Bi6TeO12 [R-3] by r2SCAN+rVV10 → energy of formation -1.34 eV/atom
YAlGeO5 [Pbam] by HSE06 hybrid DFT → computed band gap 5.95 eV
Mn-Co-Ga compound Mn3Co4Ga [Im-3m], (211) surface by r2SCAN meta-GGA → surface energy 2.30 J/m2
δ′-NbN [P63/mmc], (20-23) surface by DFT (PBEsol) → surface energy 2.69 J/m2
orthorhombic Sr2Ge [Pnma], (011) surface by r2SCAN meta-GGA → surface energy 0.63 J/m2
SrTaRh2 [P4/mmm] by r2SCAN meta-GGA → computed band gap 0.00 eV
chromium germanium telluride (CrGeTe3) [R-3] by rev-vdW-DF2 → largest atomic moment 3.02 μB, magnetisation 0.25 T, lead of parallel spins over the best other order 5 meV per magnetic atom; vs experimental value: ordered moment 3 μB (layered van der Waals crystal, ferromagnetic, single crystal, for Cr, 10 K, magnetization), saturation moment per atom 0.6 μB (layered van der Waals honeycomb, single crystal, 2 K, isothermal magnetization)
copper manganese aluminum oxide (Cu8MnAl15O32) [C2/m] by r2SCAN+U → density 4.66 g/cm³, energy above competing phases 43 meV/atom, states at Fermi level 0.14 per eV per atom
NASICON-type BaTi4(PO4)6, rubidium replacing barium (RbBa) by the study of a defect (r2SCAN, along one configuration coordinate) → width of the defect's emission band at half its height, at 300 K 0.79 eV, defect's Huang-Rhys factor 15.3
barium tin oxide (BaSnO2) [P21/c] by r2SCANh → computed band gap 2.30 eV
holmium iridium silicide (Ho2Ir2Si) [Immm] by r2SCAN meta-GGA (remark: 4f moments left out) → net moment 0.00 μB/atom
magnesium mercury tin selenide (MgHgSnSe4) [I-4] by r2SCAN+rVV10 → net moment 0.00 μB/atom